Computed values

Within HSE06, the V(Rh)⁰ defect (site 2 of 3) in orthorhombic Y6Rh5Pd (Cmmm) (cell size N_atoms = 36) is found to have a DOS near EF (about ±0.4 eV) of 0.419 states/eV per atom.
Within HLE17, tetragonal YbNi2B2C (I4/mmm) is found to have a DOS near EF (about ±0.4 eV) of 0.255 states/eV per atom.
Within optPBE-vdW, tetragonal InGa2As2Sb(100) (I-4m2) (6.3 Å thick layer) is found to have an electron affinity (EA) of 4.71 eV.
Within WC, W substituting for Zr (12-fold site) in Zr3Cu4Si4 (C2/m) (1 in 9) (remark: doubtful: it includes the strain energy of another functional's geometry) is found to have a substitution energy E_sub of 2.69 eV.
orthorhombic WSnS3Te (Imm2) was studied in PBEsol, where its calculated band gap Eg equals 0.00 eV.
The (001) surface of Cu2ZrS3 (C2/m) (6.4 Å film) was studied in r2SCAN+rVV10, where its electron affinity (EA) equals 4.04 eV.
Within MS2, cubic TaPtAl (F-43m) (remark: doubtful: it includes the strain energy of another functional's geometry) is found to have a heat of formation of -0.64 eV/atom.
The (11-20) surface of Al5As3Sb2 (R3m) (8.3 Å film) was studied in r2SCAN, where its E_surf equals 0.68 J/m2.
monoclinic AgAu3Cu2Sn2 (Pm) was studied in r2SCAN, where its DOS near EF (about ±0.4 eV) equals 0.319 states/eV per atom.
Within PBEsol, the Se(Cl) defect in hexagonal FrCdCl3 (P6_3/mmc) (substitution level 1/18) is found to have a total magnetization of the cell of 0.999 μB and a maximum site-projected spin moment of 0.496 μB.
Within PBEsol, the P(N) defect (next to 2 Ga and 2 In) in monoclinic In3Ga2AlN6 (P2) (substitution level 1/12) (remark: doubtful: it relaxed to a cell whose proportions differ from the given one's by over 8%) is found to have a substitution energy E_sub of 1.50 eV.
TiWO4 (Pnc2) was studied in CHGNet 0.3.0 (machine-learned potential), where its elastic Debye temperature θD equals 347.4 K.
The I(S) defect in orthorhombic GaS (Pnnm) (substitution level 1/16) was studied in WC, where its calculated largest energy gap near the Fermi level equals 1.433 eV and its calculated HOMO-LUMO gap equals 0.000 eV. In experiments on undoped GaS (beta polytype, hexagonal, P63/mmc), the band gap is 2.59 eV (77 K).
trigonal Ca2IrZn6(0001) (P-3m1) (11.9 Å thick layer) was studied in r2SCAN, where its E_surf equals 0.97 J/m2.
A neutral O interstitial in Ni5Ga6 (C2/m) (33-atom cell, Ni-rich) was studied in r2SCAN, where its formation enthalpy equals 0.49 eV.
The (110) surface of W3Mo4 (C2/m) (8.6 Å film) was studied in r2SCAN, where its mean nearest-neighbour distance equals 2.609 Å, its slab thickness d between the centres of the outermost atoms equals 7.684 Å and its shortest interatomic contact equals 2.533 Å.
triclinic MgBi2F12 (P-1) was studied in HSE12s, where its calculated Eg^dir equals 5.321 eV.
Within r2SCAN, a (110)-oriented film of La2AlSi (around 10 Å in thickness, indices relative to the ordered structure's axes) is found to have a work function of 2.68 eV.
Within r2SCAN, the C(B) defect in hexagonal SrCaPt8B2 (P6/mmm) (x_C = 16.7%) is found to have a unit-cell parameter a of 5.505 Å, a unit-cell parameter c of 7.506 Å, an average of the 6 shortest interatomic distances from the doping site of 2.151 Å and a volumetric strain based on volume per atom of -0.213 %.
orthorhombic TiNbAl3Pt3 (Pmm2) was studied in BEEF-vdW, where its heat of formation equals -0.63 eV/atom.
Within PBEsol, La3Rh2AgIn3 (P-62m) is found to have a heat of formation of -0.64 eV/atom.
Within rev-vdW-DF2, orthorhombic BaMgAg (Pnma) (remark: doubtful: it includes the strain energy of another functional's geometry) is found to have a heat of formation of -0.25 eV/atom.
Within PBEsol, rhombohedral In2Al5P3Sb4 (R3m) is found to have a single-crystal elastic constant C33 of 115.9 GPa, a single-crystal elastic constant C44 of 25.39 GPa, a polycrystalline Poisson's ratio ν (Hill average) of 0.289 and an empirical-model Hv of 4.348 GPa.
A (010)-oriented film of CaAuZn2 (ca. 10 Å thick, in the ordered crystal's own setting, outermost Ca sites occupied by Sr) was studied in PBEsol, where its mean nearest-neighbour distance equals 2.671 Å, its thickness t measured between outermost atomic centres equals 8.695 Å and its dNN between a substituted site and the rest of the film equals 3.135 Å.